Crystal	Space group	System	Functional	Remark	Result	observed
ordered Ge1.5Si1.5N4	#5	-	LDA	-	calculated max. energy gap near EF 2.678 eV; calculated HOMO-LUMO gap 2.678 eV	-
KBiF6	P42/mcm	-	LDA	doubtful: it relaxed to a cell whose proportions differ from the given one's by over 8%	calculated max. energy gap near EF 5.316 eV; calculated HOMO-LUMO gap 2.283 eV	-
coesite (silicon dioxide)	#15	Ag_Si (site 1 of 2), on 1 of 8 sublattice sites	B3LYP	-	calculated max. energy gap near EF 4.598 eV; calculated HOMO-LUMO gap 2.126 eV; total spin moment ms of the cell 1 μB; maximum local spin moment 0.452 μB	undoped SiO2 (phase not stated): band gap 9.0 eV (indirect)
MgCd4Se3Te2	#8	Ga_Cd (site 4 of 4), on 1 of 12 sublattice sites	PBE	-	calculated max. energy gap near EF 0.604 eV; calculated HOMO-LUMO gap 0.000 eV	-
ordered PbSe0.5Te0.5	#99	-	HSE03	-	calculated max. energy gap near EF 0.689 eV; calculated HOMO-LUMO gap 0.689 eV	PbSe0.5Te0.5 (alloy, Fm-3m): band gap 0.3 eV (300 K, optical gap)
Cd3Zn2S3Se2	Cm	-	HSE06@PBE	-	calculated max. energy gap near EF 1.595 eV; calculated HOMO-LUMO gap 1.595 eV	-
ordered Sn0.5Si0.5O2	#113	Sn_Si[0], cell size N_atoms = 24	LDA	-	calculated max. energy gap near EF 1.924 eV; calculated HOMO-LUMO gap 1.924 eV	-
NaLiTaNbO6	#5	-	HSE06	-	calculated max. energy gap near EF 5.394 eV; calculated HOMO-LUMO gap 5.394 eV	-
ordered W0.5Mo0.5Te2	#187	Sb_Te (next to 3 Mo), on 1 of 16 sublattice sites	rev-vdW-DF2	-	calculated max. energy gap near EF 0.454 eV; calculated HOMO-LUMO gap 0.000 eV	-
Mg5CdO6	#12	-	RPBE	-	calculated max. energy gap near EF 3.050 eV; calculated HOMO-LUMO gap 3.050 eV	-
ScTaO4	C2/c	La substituting for Sc, 1 in 4	PBE0	-	calculated max. energy gap near EF 6.173 eV; calculated HOMO-LUMO gap 6.173 eV	-
InAlPAs	#25	Mg_Al, on 1 of 8 sublattice sites	PBEsol	-	calculated max. energy gap near EF 1.030 eV; calculated HOMO-LUMO gap 0.000 eV	-